| Crystal | Space group | Case | Method | Calculated E_gap [eV] | experiment |
|---|---|---|---|---|---|
| Cu6TaVSe8 | P-4m2 | - | v2-sregTM | 1.03 | - |
| AgZn2AlSe2S2 | Fmm2 | - | HSE06 | 2.60 | - |
| ordered CdSn0.5Si0.5Bi2 | I-4 | - | HSEsol+SOC | 0.00 | - |
| Sc4MgAg | P4/mmm | - | PBEsol | 0.00 | - |
| ordered GaP0.8Sb0.2 | I-4m2 | - | evGW0@r2SCAN | 1.64 | - |
| Ti2Cr | Cmcm | - | PBEsol | 0.00 | - |
| PGaO2S | P4mm | - | rVV10 | 0.20 | - |
| BiAsTe3 | Cm | - | mBEEF | 0.46 | - |
| ordered Zn0.2Cd0.8S0.2Se0.8 | Imm2 | +1.5% shear strain between [100] and [010] | evGW@r2SCAN | 1.73 | - |
| CdSn2I4Br2 | C2/m | - | rVV10 | 1.71 | - |
| fluorite calcium fluoride | - | - | HSE12 | 10.01 | band gap = 11.6 eV (band edge from absorption shoulder above the 11.2 eV exciton peak, VUV optical spectroscopy) |
| tellurium trioxide (TeO3) | R-3c | -4.5% biaxial strain in the (11-20) plane, other dimensions held | WC | 2.02 | unstrained TeO3 (VF3-type rhombohedral (phase I, beta-TeO3), R-3c): band gap = 3.25 eV (powder) |
| Y10PN | P2/m | +3% biaxial strain in the (001) plane | HSE06 | 0.00 | - |
| rhombohedral KNbO3 | R3m | +2.4% biaxial strain in the (11-20) plane | HSE06 | 3.73 | - |
| HgGaSSe | R3m | - | r2SCAN+D3(BJ) | 0.00 | - |
| CoNiGe4 | R-3m | at 2.5 GPa | HSE06 | 0.00 | - |